Computed values

ScGaP$_{2}$ in No. 166
functional: PET-MAD-S 1.6 (machine-learned potential)
G$_{VRH}$: 26.81 GPa
Young's modulus E in the Hill approximation: 73.90 GPa
C$_{11}$: 159.0 GPa
C$_{12}$: 72.86 GPa
C$_{13}$: 67.07 GPa
C$_{33}$: 180.9 GPa

cubic perovskite CsSrF$_{3}$
functional: GGA-PBEsol
G$_{VRH}$: 22.23 GPa
Young's modulus E in the Hill approximation: 57.20 GPa
C$_{11}$: 97.86 GPa
C$_{12}$: 18.11 GPa
C$_{44}$: 14.71 GPa

ordered Hf$_{0.5}$Ti$_{0.5}$Si$_{2}$ in No. 38
functional: PET-OMAD-S (machine-learned potential)
G$_{VRH}$: 94.47 GPa
Young's modulus E in the Hill approximation: 229.1 GPa

PtHf$_{4}$C$_{4}$Sn in No. 156
functional: PET-OMat-S (machine-learned potential)
G$_{VRH}$: 29.30 GPa
Young's modulus E in the Hill approximation: 81.58 GPa
C$_{11}$: 166.7 GPa
C$_{12}$: 94.93 GPa
C$_{13}$: 106.3 GPa
C$_{33}$: 194.4 GPa

defect chalcopyrite CdGa$_{2}$S$_{4}$ in No. 82
functional: GGA-PBE
G$_{VRH}$: 21.52 GPa
Young's modulus E in the Hill approximation: 54.16 GPa
C$_{11}$: 55.53 GPa
C$_{12}$: 24.59 GPa
C$_{13}$: 30.52 GPa

Bi2Te3 in R-3m
functional: DFT-LDA
G$_{VRH}$: 27.90 GPa
Young's modulus E in the Hill approximation: 70.55 GPa
C$_{11}$: 87.81 GPa
C$_{12}$: 23.48 GPa
C$_{13}$: 38.87 GPa
measured: shear modulus = 18 GPa (polycrystal, 300 K, resonant ultrasound), Young's modulus = 47 GPa (polycrystal, 300 K, resonant ultrasound), C11 = 68.5 GPa (280 K, ultrasound), C12 = 21.8 GPa (280 K, ultrasound), C13 = 27.04 GPa (single crystal, 300 K, sound velocity)

ordered In$_{0.5}$Ga$_{0.5}$P in No. 156
functional: GGA-PBEsol
G$_{VRH}$: 39.37 GPa
Young's modulus E in the Hill approximation: 100.1 GPa
C$_{11}$: 127.0 GPa
C$_{12}$: 48.49 GPa
C$_{13}$: 36.94 GPa

c-Si
functional: GGA-PBE
G$_{VRH}$: 64.28 GPa
Young's modulus E in the Hill approximation: 154.8 GPa
C$_{11}$: 153.3 GPa
C$_{12}$: 54.15 GPa
C$_{44}$: 76.46 GPa
measured: shear modulus = 66.7 GPa (298 K, Voigt-Reuss-Hill average), Young's modulus = 169 GPa (single crystal, bulk crystal), C11 = 166 GPa (diamond, single crystal, pure), C12 = 63 GPa (single crystal), C44 = 79.56 GPa (cubic, single crystal)

Cu$_{2}$CdSnO$_{4}$ in No. 162
functional: MACE-MPA-0 (machine-learned potential)
G$_{VRH}$: 29.81 GPa
Young's modulus E in the Hill approximation: 81.68 GPa
max. Γ phonon freq. (computed cell): 650.0 1/cm
ΔE vs. P$\bar{3}$m1 order: -180.4 meV/atom

NbW$_{2}$CN$_{2}$ in No. 187
functional: PET-OMAD-S (machine-learned potential)
G$_{VRH}$: 203.7 GPa
Young's modulus E in the Hill approximation: 511.2 GPa
C$_{11}$: 584.1 GPa
C$_{12}$: 207.8 GPa
C$_{13}$: 211.7 GPa
C$_{33}$: 708.1 GPa

KBiHf$_{2}$O$_{6}$ in No. 123
functional: MACE-MPA-0 (machine-learned potential)
G$_{VRH}$: 64.72 GPa
Young's modulus E in the Hill approximation: 171.9 GPa
C$_{11}$: 289.4 GPa
C$_{12}$: 88.77 GPa
C$_{13}$: 103.0 GPa
C$_{33}$: 341.0 GPa

ScBiAl$_{2}$O$_{6}$ in No. 123
functional: MACE-MPA-0 (machine-learned potential)
G$_{VRH}$: 104.2 GPa
Young's modulus E in the Hill approximation: 265.2 GPa
C$_{11}$: 309.6 GPa
C$_{12}$: 141.2 GPa
C$_{13}$: 129.8 GPa
C$_{33}$: 326.9 GPa

PbSe in No. 225, on the lattice of BaSe
functional: GGA-PBE
G$_{VRH}$: 15.32 GPa
Young's modulus E in the Hill approximation: 34.13 GPa
C$_{11}$: 32.65 GPa
C$_{12}$: 5.76 GPa
C$_{44}$: 16.72 GPa
Poisson's ratio (Hill): 0.114
measured: unstrained PbSe (clausthalite, Fm-3m): Young's modulus = 66.9 GPa; unstrained PbSe (rock salt, Fm-3m): shear modulus = 25.3 GPa (ultrasonic sound velocity), Poisson's ratio = 0.29 (ultrasonic sound velocity)

Ag$_{3}$Cu$_{3}$Sn$_{2}$ in No. 25
functional: MACE-MPA-0 (machine-learned potential)
G$_{VRH}$: 20.83 GPa
Young's modulus E in the Hill approximation: 57.39 GPa

HfOS in No. 198
functional: GGA-PBEsol
G$_{VRH}$: 63.99 GPa
Young's modulus E in the Hill approximation: 168.6 GPa
C$_{11}$: 234.7 GPa
C$_{12}$: 113.4 GPa
C$_{44}$: 66.31 GPa

TiNb$_{3}$Ru$_{4}$ in No. 123
functional: SevenNet-0 (machine-learned potential)
G$_{VRH}$: 24.04 GPa
Young's modulus E in the Hill approximation: 69.70 GPa
C$_{11}$: 247.8 GPa
C$_{12}$: 222.9 GPa
C$_{13}$: 219.1 GPa
C$_{33}$: 261.5 GPa

Au$_{3}$CuSi$_{4}$ in No. 10
functional: PET-MAD-S 1.6 (machine-learned potential)
G$_{VRH}$: 28.44 GPa
Young's modulus E in the Hill approximation: 79.15 GPa
Poisson's ratio (Hill): 0.392
polycrystalline longitudinal elastic wave velocity v$_{l}$: 4.107 km s⁻¹
transverse elastic wave velocity in the polycrystal: 1.732 km s⁻¹
θ$_{D}$ from elastic constants: 227.7 K

W$_{7}$Cr in No. 12
functional: GFN1-xTB (tight binding)
G$_{VRH}$: 132.8 GPa
Young's modulus E in the Hill approximation: 344.1 GPa
Poisson's ratio (Hill): 0.295
polycrystalline longitudinal elastic wave velocity v$_{l}$: 5.209 km s⁻¹
transverse elastic wave velocity in the polycrystal: 2.807 km s⁻¹
θ$_{D}$ from elastic constants: 366.6 K

Li$_{6}$InAuS$_{4}$ in No. 148
functional: PET-OMAD-S (machine-learned potential)
G$_{VRH}$: 5.60 GPa
Young's modulus E in the Hill approximation: 15.75 GPa
C$_{11}$: 37.40 GPa
C$_{12}$: 25.99 GPa
C$_{13}$: 16.21 GPa
C$_{33}$: 65.92 GPa

Ti7IrSi8 in Pm
functional: MACE-MPA-0 (machine-learned potential)
G$_{VRH}$: 73.31 GPa
Young's modulus E in the Hill approximation: 188.3 GPa
Poisson's ratio (Hill): 0.284
polycrystalline longitudinal elastic wave velocity v$_{l}$: 6.724 km s⁻¹
transverse elastic wave velocity in the polycrystal: 3.691 km s⁻¹
θ$_{D}$ from elastic constants: 502.3 K

Hf2Si4C3Ge3 in P3m1
functional: PET-OMAD-S (machine-learned potential)
G$_{VRH}$: 30.54 GPa
Young's modulus E in the Hill approximation: 83.77 GPa
C$_{11}$: 150.0 GPa
C$_{12}$: 76.07 GPa
C$_{13}$: 97.00 GPa
C$_{33}$: 138.2 GPa

Ba$_{2}$OsGaO$_{6}$ in No. 225
functional: GGA-PBEsol
remark: not the ground state
G$_{VRH}$: 87.14 GPa
Young's modulus E in the Hill approximation: 223.3 GPa
C$_{11}$: 258.9 GPa
C$_{12}$: 126.0 GPa
C$_{44}$: 104.5 GPa
largest on-site spin moment: 1.227 μ_B

ordered Ga$_{0.8}$In$_{0.2}$N in No. 166
functional: MACE-MPA-0 (machine-learned potential)
G$_{VRH}$: 101.8 GPa
Young's modulus E in the Hill approximation: 260.3 GPa
C$_{11}$: 359.4 GPa
C$_{12}$: 131.4 GPa
C$_{13}$: 94.73 GPa
C$_{33}$: 400.4 GPa

ReO3-type WO$_{3}$
functional: GGA-PBEsol
G$_{VRH}$: 130.6 GPa
Young's modulus E in the Hill approximation: 333.0 GPa
C$_{11}$: 648.3 GPa
C$_{12}$: 45.89 GPa
C$_{44}$: 68.76 GPa

Pb$_{2}$CGe in No. 115
functional: PET-OMAD-S (machine-learned potential)
G$_{VRH}$: 17.35 GPa
Young's modulus E in the Hill approximation: 47.25 GPa
C$_{11}$: 79.42 GPa
C$_{12}$: 43.65 GPa
C$_{13}$: 48.49 GPa
C$_{33}$: 71.20 GPa

Nb3Se4 in P63/m
functional: PET-MAD-S 1.6 (machine-learned potential)
G$_{VRH}$: 48.33 GPa
Young's modulus E in the Hill approximation: 118.0 GPa
C$_{11}$: 112.0 GPa
C$_{12}$: 34.75 GPa
C$_{13}$: 46.45 GPa
C$_{33}$: 168.7 GPa

Hf$_{5}$CN$_{4}$ in No. 166
functional: MACE-MPA-0 (machine-learned potential)
G$_{VRH}$: 150.4 GPa
Young's modulus E in the Hill approximation: 381.3 GPa
C$_{11}$: 474.5 GPa
C$_{12}$: 173.4 GPa
C$_{13}$: 182.3 GPa
C$_{33}$: 438.7 GPa

PtCo$_{2}$Ni in No. 123
functional: MACE-MPA-0 (machine-learned potential)
G$_{VRH}$: 115.5 GPa
Young's modulus E in the Hill approximation: 294.0 GPa
C$_{11}$: 326.3 GPa
C$_{12}$: 161.1 GPa
C$_{13}$: 159.0 GPa
C$_{33}$: 328.2 GPa

TaHfC$_{2}$ in No. 187
functional: PET-OMAD-S (machine-learned potential)
G$_{VRH}$: 155.9 GPa
Young's modulus E in the Hill approximation: 390.8 GPa
C$_{11}$: 482.5 GPa
C$_{12}$: 139.2 GPa
C$_{13}$: 181.2 GPa
C$_{33}$: 411.9 GPa
measured: TaHfC2 (alloy, Fm-3m): Young's modulus = 523.8 GPa

TaCrC$_{2}$ in No. 166
functional: SevenNet-l3i5 (machine-learned potential)
G$_{VRH}$: 132.3 GPa
Young's modulus E in the Hill approximation: 347.2 GPa
C$_{11}$: 503.4 GPa
C$_{12}$: 247.8 GPa
C$_{13}$: 216.7 GPa
C$_{33}$: 427.7 GPa

B8 MgTe
functional: SevenNet-0+D3(BJ) (machine-learned potential)
G$_{VRH}$: 18.74 GPa
Young's modulus E in the Hill approximation: 50.39 GPa
energy relative to wurtzite: 0.15 meV/atom

Al$_{6}$P$_{5}$As in No. 156
functional: PET-OMat-S (machine-learned potential)
G$_{VRH}$: 45.14 GPa
Young's modulus E in the Hill approximation: 113.7 GPa
C$_{11}$: 144.6 GPa
C$_{12}$: 54.77 GPa
C$_{13}$: 36.72 GPa
C$_{33}$: 163.4 GPa